Computed values

Q: What does r2SCAN meta-GGA give for Mo40B24P (P422) (no spin)?
A: The volume is 11.8 Å³/atom.

Q: What does r2SCAN meta-GGA give for SnGe2O6 (C2/c)?
A: The volume is 13.3 Å³/atom.

Q: What does r2SCAN meta-GGA give for Co3Ca2O8 (C2/m) (no spin)?
A: The volume is 11.0 Å³/atom.

Q: What does r2SCAN meta-GGA give for SnNi6Y12 (Im-3)?
A: The volume is 24.3 Å³/atom.

Q: What does r2SCAN meta-GGA give for AgCu2 (I4/mmm)?
A: The volume is 13.4 Å³/atom.

Task: estimate the r2SCAN+rVV10 result for Ru3La7 (Pnma).
Answer: volume 29.0 Å³/atom

Q: What does r2SCAN meta-GGA give for Ti2BaAs2O (P4/mmm)?
A: The volume is 20.2 Å³/atom.

Task: estimate the HSE06 hybrid DFT result for InCu2Se2S (C2/m).
Answer: volume 22.3 Å³/atom

Q: What does r2SCAN meta-GGA give for half-Heusler magnesium silver antimonide?
A: The volume is 23.0 Å³/atom.
Experimentally, MgAgSb (I-4c2) has a volume of 22.27 Å³/atom (diffraction).

Task: estimate the r2SCAN meta-GGA result for MgAg2GeS4 (I-4).
Answer: volume 22.3 Å³/atom

Q: What does r2SCAN+rVV10 give for CdZn3S4 (I-42m)?
A: The volume is 20.6 Å³/atom.

Task: estimate the r2SCAN+rVV10 result for tetradymite-type Bi2Te2Se.
Answer: volume 33.2 Å³/atom

Task: estimate the r2SCAN+U result for CrVO4-type indium vanadate.
Answer: volume 13.6 Å³/atom
In the lab, InVO4 (Cmcm) shows a volume of 13.53 Å³/atom (diffraction).

Task: estimate the r2SCAN meta-GGA result for Ba4Y2Cu6NiO15 (Cmmm).
Answer: volume 13.4 Å³/atom

Q: What does r2SCAN+rVV10 give for AuAgTe2Se2 (P2/c)?
A: The volume is 25.8 Å³/atom.

Task: estimate the DFT (PBEsol) result for Zr4N (Cmce).
Answer: volume 18.8 Å³/atom

Q: What does r2SCAN meta-GGA give for B2 PtZr?
A: The volume is 18.7 Å³/atom.
When it is measured, the volume is 18.13 Å³/atom (diffraction).

Task: estimate the r2SCAN meta-GGA result for ordered MgSnAs1.5P0.5 (C2).
Answer: volume 27.0 Å³/atom

Q: What does r2SCAN+rVV10 give for ZnNi4Sc (F-43m)?
A: The volume is 12.3 Å³/atom.

Task: estimate the r2SCAN+rVV10 result for NbCu (P4/nmm).
Answer: volume 15.0 Å³/atom

Q: What does r2SCAN+rVV10 give for MoLuO4 (P-1) (no spin)?
A: The volume is 12.3 Å³/atom.

Task: estimate the r2SCAN meta-GGA result for mercury(II) molybdate (C2/c).
Answer: volume 13.8 Å³/atom
In the lab, HgMoO4 (C2/c) shows a volume of 13.58 Å³/atom (diffraction).

Task: estimate the r2SCAN meta-GGA result for LaAu11Ga (C2/m).
Answer: volume 19.1 Å³/atom

Q: What does r2SCAN meta-GGA give for DyHfN2 (R-3m)?
A: The volume is 12.8 Å³/atom.